Simulation summary

Q: What does GFN1-xTB (tight binding) give for AgCu7 [P-6m2] (at a pressure of 9 GPa)?
A: The mean atomic volume is 14.6 Å3/atom.

Q: What does MACE-MPA-0 (machine-learned potential) give for ordered TaGa0.75Al0.25 [Pmm2] (+1.5% strain applied along the [001] axis)?
A: The mean atomic volume is 16.4 Å3/atom.

Q: What does DFT (PBEsol) give for Ti10Mn8FeNi [I4/mmm]?
A: The mean atomic volume is 12.7 Å3/atom.

Q: What does DFT (PBEsol) give for DyCuNiGe2 [I-4m2] (-3% uniaxial strain along [100])?
A: The mean atomic volume is 15.8 Å3/atom.

Q: What does DFT (r2SCAN) give for ScInS2 [R-3m]?
A: The mean atomic volume is 22.7 Å3/atom.

Q: What does LDA+U give for BaNiTe2O8 [R-3] (parallel (FM) spin order)?
A: The mean atomic volume is 13.4 Å3/atom.

Q: What does r2SCAN-L give for Co2AgCuAl6 [P3m1] (at 12 GPa)?
A: The mean atomic volume is 13.5 Å3/atom.

In the lab, unstrained C (R-3m) shows a volume of 8.74 Å³/atom (diffraction).
Task: estimate the rev-vdW-DF2 result for rhombohedral graphite (C) (-2% strain applied along the [0001] axis).
Answer: mean atomic volume 8.6 Å3/atom

Q: What does rMS-RPBEl give for Na2ScSbS4 [P2/m]?
A: The mean atomic volume is 22.3 Å3/atom.

Task: estimate the PET-OMat-S (machine-learned potential) result for ordered Sn0.2Ge0.8Se [Immm].
Answer: mean atomic volume 23.8 Å3/atom

Task: estimate the DFT (r2SCAN) result for BaCuZn2 [Cmcm] (+3% (100) biaxial strain).
Answer: mean atomic volume 23.4 Å3/atom

Q: What does DFT (r2SCAN) give for La3Li2Sn2 [Immm] (+1.2% (001) biaxial strain)?
A: The mean atomic volume is 30.1 Å3/atom.